We ran r²SCAN-L on a neutral zinc vacancy in MgCdZnSe3 (Cm, No. 8) (36 atoms per supercell) and found that its net magnetic moment of the simulation cell (spin only) is 1.953 μ_B and its largest atomic spin magnetic moment is 0.218 μ_B.
We ran DFT (r2SCAN) on a selenium-on-bismuth substitution (site 2 of 2) in BaBiO3 (R3, No. 146) (1 in every 8 substituted) (remark: doubtful: two programs disagree under PBEsol) and found that its substitution energy E_sub is 0.9 eV.
We ran PET-OMAD-S (machine-learned potential) on the (11-20) surface of Cs2LiIrBr6 (P-3m1, No. 164) (14.9-Å-thick slab) and found that its γ_surf is 0.1 J m-2.
We ran rSCAN on SnGe (Pmma, No. 51) (remark: doubtful: it includes the strain energy of another functional's geometry) and found that its E_f is 0.1 eV per atom.
We ran LDA+U on Mg2MnI6 (P-31m) and found that its largest atomic spin magnetic moment is 4.551 μ_B.
When Sr2Au3Ag (Fmmm, No. 69) is calculated with DFT (r2SCAN), the V/N is 26 Å3/atom.
We ran r²SCAN+rVV10 on the (010) surface of La2MnNiO6 (P21/c) (8.1 Å film) and found that its E_vac − E_VBM is 5.4 eV.
When Pb substituting for Ag (next to 5 Ag and 5 Sc) in Sc2AuAg3 (P4mm) (1 in 12) is calculated with MACE-MPA-0 (machine-learned potential), the substitution energy E_sub is 0.7 eV.
We ran DFT (r2SCAN) on Ti substituting for Cd in rock-salt CdS (Fm-3m) (1 in 27) and found that its a-axis lattice constant is 5.446 Å, its ⟨d_NN⟩ (dopant site, 6-fold coordination) is 2.580 Å and its relative change in volume per atom is -0.419 %.
We ran Stillinger-Weber (force field) on Cd4HgS2Te2Se (Cm, No. 8) and found that its V/N is 29 Å3/atom.
We ran SG4 on Ti5Mo3 (Pmm2, No. 25) and found that its density of states N(E) averaged over approximately E_F ± 0.4 eV is 1.440 states/eV per atom.
We ran DFT-PBEsol on the (1 0 1) surface of Ga6Sn (P4/nbm, No. 125) (11.8-Å-thick slab) and found that its vacuum work function is 4.2 eV.
We ran DFT-PBEsol on a neutral selenium vacancy in KScSeTe (R3m, No. 160) (28 atoms per supercell) (remark: doubtful: the moment doesn't fit the electron count, so bands are partly filled on this k-mesh) and found that its calculated widest band gap in the vicinity of the Fermi level is 0.743 eV and its calculated E_LUMO − E_HOMO is 0.000 eV.
When a cobalt-on-vanadium substitution (site 1 of 2) in V2O3 (Ia-3, No. 206) (1 in every 16 substituted) is calculated with DFT (r2SCAN), the density of states N(E) averaged over approximately E_F ± 0.4 eV is 0.412 states/eV per atom, the spin polarization around the Fermi energy is 99.56 %, the net magnetic moment of the simulation cell (spin only) is 32 μ_B and the largest atomic spin magnetic moment is 2.612 μ_B.
We ran PBEsol+DMFT on the (1 0 1) surface of Mn2AgAl3 (P4/mmm, No. 123) (10.7-Å-thick slab) and found that its highest long-lived on-site d-electron moment in the paramagnetic (PM) phase is 3.607 μ_B and its maximum equal-time d-shell moment is 3.723 μ_B.
We ran WC on La5Pt2 (C2/c, No. 15) (remark: doubtful: it includes the strain energy of another functional's geometry) and found that its E_f is -0.7 eV per atom.
We ran DFT-PBEsol on V substituting for Ni (8-fold site) in Ni5Si3 (P63/mcm) (1 in 20) and found that its substitution energy E_sub is 0.7 eV.
We ran hybrid DFT (HSE06) on a neutral Fe vacancy in a sheet of FePd2O6 (36-atom cell) (remark: doubtful) and found that its electron affinity (EA) is 7.3 eV.
When a (110) slab of ZrAu2 (around 10 Å in thickness) is calculated with DFT-PBEsol, the vacuum work function is 4.4 eV.
When SnGe4S4Se (Cm, No. 8) is calculated with r²SCAN+rVV10, the a-axis lattice constant is 6.624 Å, the unit cell dimension b is 3.825 Å and the lattice parameter c is 17.33 Å.
We ran HISS on MgCd4S3Se2 (R3m) and found that its calculated band gap E_g is 2.1 eV.
When a neutral N vacancy (next to 2 Hf, 2 Nb and 2 Zr) in Hf2ZrNbN4 (P4/mmm) (32-atom cell) is calculated with DFT-PBEsol, the density of states N(E) averaged over approximately E_F ± 0.4 eV is 0.349 states/eV per atom.
When the (0 0 1) surface of Mg3Zr4 (I4/mmm, No. 139) (16.9-Å-thick slab) is calculated with DFT (r2SCAN), the vacuum work function is 3.4 eV.
When a neutral calcium vacancy in Ca2CdI6 (C2/m, No. 12) (relative to the pure elements, supercell of 27 atoms) is calculated with r²SCAN+rVV10, the formation enthalpy is 7.1 eV.
We ran MS1 on the (1 1 0) surface of Mg2STe (I-42d, No. 122) (8.6-Å-thick slab) and found that its γ_surf is 0.5 J m-2.
When the (0 1 0) surface of Ba2In2Bi2P (C2/m, No. 12) (8.6-Å-thick slab) is calculated with hybrid DFT (HSE06), the calculated band gap E_g is 0.0 eV.
We ran HSE12s+SOC on Ta3TiSi4 (Cmc21, No. 36) and found that its calculated band gap E_g is 0.0 eV.
We ran hybrid DFT (HSE06) on the (1 0 0) surface of anti-ThCr2Si2-type Gd2BiO2 (3.9-Å-thick slab) (remark: doubtful) and found that its density of states N(E) averaged over approximately E_F ± 0.2 eV is 0.208 states/eV per atom and its spin polarization around the Fermi energy is -74.35 %.
When Ta3V2Si (Cmmm, No. 65) is calculated with DFT (r2SCAN), the average distance from Ta to its 8 nearest neighbors is 2.733 Å.
When the (0 0 1) surface of Ca5Au2 (C2/c, No. 15) (11.4-Å-thick slab) is calculated with TASK, the density of states N(E) averaged over approximately E_F ± 0.2 eV is 0.685 states/eV per atom.
We ran rev-vdW-DF2 on a tin-on-silicon substitution in SiP (P-3m1, No. 164) (1 in every 18 substituted) and found that its calculated widest band gap in the vicinity of the Fermi level is 0.447 eV and its calculated E_LUMO − E_HOMO is 0.447 eV. In the lab, undoped SiP (Cmc21) shows a band gap of 1.71 eV.
When neutral interstitial carbon in Ti3Ta3C4Si2 (P-3m1, No. 164) (relative to the pure elements, supercell of 48 atoms) is calculated with optB88-vdW (remark: doubtful: it includes the strain energy of another functional's geometry), the formation enthalpy is 0.4 eV.